Mg$_2$CdHgS$_2$Se$_2$ (Pmm2, No. 25) | HSE06 | calculated band gap: 2.0 eV
Cs$_2$MoOBr$_5$ (I4mm, No. 107), (001) in-plane biaxial strain of +1.5% | AM05 | calculated band gap: 0.4 eV
Cd$_5$HgTe$_6$ (P31m, No. 157) | SOGGA11-X | calculated band gap: 2.8 eV
BaAgSeF (P4/nmm, No. 129), ε_[100] = +3%, uniaxial | M06-SX | calculated band gap: 2.3 eV
HAlO$_2$ (Cmc2$_1$, No. 36) | RS-DDH | calculated band gap: 9.1 eV
AuPS$_2$ (Pm, No. 6), (100) in-plane biaxial strain of +1% | HSE06+D3 | calculated band gap: 1.5 eV
MgSc$_2$Se (R$\bar{3}$m, No. 166) | HSE12s | calculated band gap: 0.0 eV
rock-salt potassium bromide (Fm$\bar{3}$m, No. 225) | HSE06 | calculated band gap: 5.6 eV [experiment: band gap 7.3 eV (300 K)]
Ga$_2$AlBAs$_4$ (P3m1, No. 156) | HSE06 | calculated band gap: 0.6 eV
In$_2$BN$_2$As (P3m1, No. 156) | PBEsol | calculated band gap: 0.0 eV
AuCuAl$_2$Se$_4$ (I$\bar{4}$, No. 82), shear strain of +2.25% between the [100] and [001] directions | HSE06 | calculated band gap: 1.8 eV
Te$_2$P$_2$S (R$\bar{3}$m, No. 166) | PBEsol | calculated band gap: 0.4 eV
Rb2AlH5 (P4/mmm) | GW (G0W0@r2SCAN) | calculated band gap: 4.6 eV
Zr$_4$PtCu (P4/mmm, No. 123) | HISS | calculated band gap: 0.0 eV
In$_5$GaN$_6$ (P31m, No. 157) | HSE06 | calculated band gap: 1.0 eV
chalcopyrite magnesium silicon diphosphide | DD-r2SCANH | calculated band gap: 2.2 eV [experiment: band gap 2.2 eV]